WSnO4 (Pnna), +2.25% biaxial strain in the (100) plane, other dimensions held | HSE06 (remark: doubtful: the cell may not be fully relaxed; without LO-TO splitting) | highest optical phonon frequency at Γ: 993 cm⁻¹; vs observed: unstrained WSnO4 (Pnna): highest zone-centre phonon 778 cm⁻¹ (powder, micro-Raman spectroscopy)
monoclinic wolframite-type WCuO4, +1% isotropic strain within the (010) plane | r²SCAN (remark: not the ground state) | calculated bandgap: 0.65 eV; vs observed: WCuO4 (phase not stated): band gap 2.3 eV (approximate, n-type)
ScZrRu2 intermetallic (P4/mmm, No. 123) | MACE-MPA-0 (machine-learned potential) | C44: 50.39 GPa | polycrystalline Poisson's ratio ν (Hill average): 0.291 | longitudinal sound speed in the polycrystalline material: 5.644 km s⁻¹ | v_t (polycrystal): 3.064 km s⁻¹ | Debye temperature Θ_D from the average sound velocity: 394.6 K
Y4Pd3PtBi4 intermetallic (P-43m, No. 215) | r²SCAN | bulk modulus B: 88 GPa
Cu2TeI6 (R-3, No. 148) | BEEF-vdW | cell volume per atom: 41.0 Å3/atom
CdZnGa6 (P4/mmm) | r²SCAN | formation energy from the elements: 0.14 eV atom⁻¹
titanium tin oxide (TiSnO4) (I-4m2, No. 119) | r2SCAN+D3(BJ)-ATM (remark: without LO-TO splitting) | highest optical phonon frequency at Γ: 787 cm⁻¹
zinc cadmium mercury sulfide (ZnCd2HgS4) (P-42m, No. 111) | PET-OMat-S (machine-learned potential) | cell volume per atom: 24.7 Å3/atom
Ga2STe2 (Imm2) | PET-OMat-S (machine-learned potential) | formation energy from the elements: -0.42 eV atom⁻¹
magnesium zinc selenide (MgZnSe2) (Cm, No. 8) | GGA-PBEsol | average electronic part of the relative permittivity: 5.927 | static refractive index n(0) averaged over directions: 2.435
Mo2RhCu intermetallic (Pmmm, No. 47) | r²SCAN | bulk modulus B: 254 GPa
Mo3ZrS6Te2 (P3m1, No. 156) | GGA-PBEsol | DOS within ~0.4 eV of E_F: 0.225 states/eV per atom | highest spin moment of any atom: 0.000 μ_B
BaScIn2 intermetallic (P4/mmm, No. 123) | GGA-PBEsol | cell volume per atom: 28.0 Å3/atom
AlSc2Na3Sb3H3 (R3, No. 146) | HISS+SOC (remark: doubtful) | effective mass of electrons: 1.14 mₑ
tin selenide (Sn2Se5) (C2/m, No. 12) | PET-MAD-S 1.6 (machine-learned potential) | lowest ω_opt(Γ) (< 0 if imaginary): -117.3 cm⁻¹
zinc-blende ZnS (F-43m), +1% biaxial strain in the (110) plane | evGW0@r2SCAN | calculated bandgap: 3.63 eV; vs observed: unstrained ZnS (F-43m): band gap 3.7 eV (295 K, optical transmission)